TaNbS4 (Pm)
functional: HSE06+D3(BJ)
calculated band gap E<sub>g</sub>: 0.00 eV

CdPb<sub>3</sub>SeTe<sub>3</sub> (Cm), (010) face, 11.0 Å film
functional: DFT-HSE06
calculated band gap E<sub>g</sub>: 1.04 eV

Zn<sub>2</sub>Hg<sub>3</sub>Se<sub>2</sub>Te<sub>3</sub> (Cm), (010) face, 4.3 Å film
functional: PBEsol+D3(BJ)
calculated band gap E<sub>g</sub>: 1.97 eV

NiTeO (P4/nmm)
functional: DFT-r2SCAN
calculated band gap E<sub>g</sub>: 0.00 eV

NaAsS<sub>2</sub> (C2/c), (100) face, 13.2 Å film
functional: DFT-HSE06
calculated band gap E<sub>g</sub>: 2.26 eV
measured: bulk NaAsS2 (P21/c): band gap 2.23 eV

SnGeSe3 (P21/c)
functional: DFT-HSE06
calculated band gap E<sub>g</sub>: 1.49 eV

rubidium hydrosulfide (RbHS) (P2<sub>1</sub>/m), (010) face, 20.2 Å film
functional: DFT-HSE06
calculated band gap E<sub>g</sub>: 3.95 eV

lithium ozonide (LiO<sub>3</sub>) (Imm2)
functional: HISS
calculated band gap E<sub>g</sub>: 0.00 eV

AlSiP3 (Pnma), (001) surface, 12.1 Å film
functional: DFT-r2SCAN
calculated band gap E<sub>g</sub>: 0.66 eV

HgSe (Pmmn)
functional: DFT-HSE06
calculated band gap E<sub>g</sub>: 0.38 eV
measured: HgSe (F-43m): band gap 0.0 eV (zero-gap material)

YSI (Pmmn), freestanding sheet, 1 layer
functional: r²SCAN+D3(BJ)
calculated band gap E<sub>g</sub>: 3.23 eV

chalcopyrite lithium aluminum telluride, (110) face, 20.2 Å film
functional: DFT-HSE06
calculated band gap E<sub>g</sub>: 2.94 eV

Zn<sub>3</sub>Mg<sub>3</sub>S<sub>5</sub>Se (Cm)
functional: DFT-PBEsol
calculated band gap E<sub>g</sub>: 2.45 eV

InB<sub>4</sub>Sb<sub>5</sub> (Imm2)
functional: DFT-HSE06
calculated band gap E<sub>g</sub>: 0.00 eV

AgPt<sub>5</sub>Ca<sub>6</sub>, (010)-oriented slab, about 7 Å thick ({110} on the underlying cubic axes), with Mg for the outermost Ca
functional: DFT-PBEsol
calculated band gap E<sub>g</sub>: 0.00 eV

Cu<sub>3</sub>Co (C2/m), (010) face, 6.1 Å film
functional: HISS
calculated band gap E<sub>g</sub>: 0.00 eV

Pb<sub>4</sub>Se<sub>3</sub>Te (P2<sub>1</sub>/m)
functional: DFT-HSE06
calculated band gap E<sub>g</sub>: 0.88 eV

CsO3Cl (R3m), (11-20) surface, 6.3 Å film
functional: HSE06@PBE
calculated band gap E<sub>g</sub>: 6.53 eV

Zn<sub>6</sub>S<sub>5</sub>Se (C222)
functional: DFT-r2SCAN
calculated band gap E<sub>g</sub>: 2.52 eV

Hf4Ru5Sn (P4/mmm), (101) surface, 9.5 Å film
functional: HISS
calculated band gap E<sub>g</sub>: 0.00 eV

InIr<sub>2</sub>Mg (Fm-3m), (110) face, 11.1 Å film
functional: DFT-HSE06
calculated band gap E<sub>g</sub>: 0.00 eV

In<sub>6</sub>Y (P4/nbm), (100) face, 9.8 Å film
functional: HISS
calculated band gap E<sub>g</sub>: 0.00 eV

GaNi<sub>2</sub>Y<sub>2</sub> (Immm), (100) face, 6.2 Å film
functional: DFT-HSE06
calculated band gap E<sub>g</sub>: 0.00 eV

LaIr2In2 (I4/mmm), (100) surface, 8.6 Å film
functional: HSEsol+SOC
calculated band gap E<sub>g</sub>: 0.00 eV